Simulation summary

compound  symmetry  case  functional  remark  result  measured
orthorhombic YF3  -  -  PBE0  -  ΔH_f -4.34 eV per atom  formation enthalpy -1718.8 kJ/mol (298 K)
NiSO4  No. 63  -  revTPSS  -  m_spin(Ni) 1.63 Bohr magnetons  ordered moment 2.1 μB (CrVO4 type, for Ni, neutron diffraction)
KIn(TeO3)2  Pnma  -  r²SCAN0  -  lattice parameter a 13.352 Å; lattice constant b 5.813 Å; unit-cell edge length c 8.269 Å  a = 13.304, b = 5.834, c = 8.251 Å (298 K, diffraction, on the paper's own axes)
pyrite-type PtAs2  -  -  r²SCAN+rVV10  -  isotropic shear modulus 101 GPa; isotropic modulus of elasticity E 251 GPa; Poisson's ratio (polycrystalline average) 0.236; elastic stiffness constant C11 342 GPa; elastic stiffness constant C12 66.6 GPa; elastic stiffness constant C13 66.6 GPa  -
HfB2O5  P21/c  -  DFT (PBEsol)  -  lattice parameter a 4.377 Å; lattice constant b 6.900 Å; unit-cell edge length c 8.964 Å; unit cell parameter beta 90.70 degrees  a = 4.385, b = 6.906, c = 8.976 Å (X-ray diffraction, on the paper's own axes)
RbClO3  No. 160  -  PBEsol, harmonic, on the crystal relaxed again in that  -  maximum Gamma-point phonon wavenumber with the LO-TO correction 1003 cm⁻¹  -
InAs  -  -  BEEF-vdW  -  isotropic shear modulus 24.3 GPa; isotropic modulus of elasticity E 61.7 GPa; Poisson's ratio (polycrystalline average) 0.272; elastic stiffness constant C11 66.4 GPa; elastic stiffness constant C12 34.4 GPa; elastic stiffness constant C13 34.4 GPa  shear modulus 28 GPa, Young's modulus 74 GPa, Poisson's ratio 0.282 (isotropic average of measured elastic constants), C11 83.29 GPa (zinc blende, 300 K), C12 45.26 GPa (single crystal, 293 K)
chalcopyrite GaCuTe2  -  on the r2SCAN+rVV10 structure  hybrid DFT (HSE06)  -  calculated smallest direct band-gap energy E_g,dir 1.39 eV  band gap 1.24 eV (300 K, p-type)
SnBa2CsS4Cl  No. 14  -  DFT (PBEsol)  -  average volume per atom 30.1 Å³ per atom  volume 30.44 Å³/atom (153 K, diffraction)
MnCsBr3  No. 194  -  PBE0  -  calculated E_g 5.48 eV  -
L12 Pd3Fe  -  -  DFT (PBE)  -  average volume per atom 14.7 Å³ per atom  -
Pb2Pd  No. 140  -  r²SCANh  -  average volume per atom 23.4 Å³ per atom  volume 22.95 Å³/atom (diffraction)
ferroelectric LiNbO3  R3c  -  r²SCAN0  of the electrons alone, at long wavelengths  refractive index n 2.08; birefringence 0.0605  refractive index 2.29 (single crystal, at 633 nm, listed as n0), size of the birefringence 0.09 (single crystal, at 589 nm)
Al5Co2  No. 194  -  rVV10  -  m_spin(Co) 0.00 Bohr magnetons  -
C14 Os2Sc  -  -  RPBE  -  average volume per atom 17.0 Å³ per atom  -
hexagonal ReB2  -  -  r²SCANh  -  average volume per atom 9.0 Å³ per atom  volume 9.08 Å³/atom (diffraction)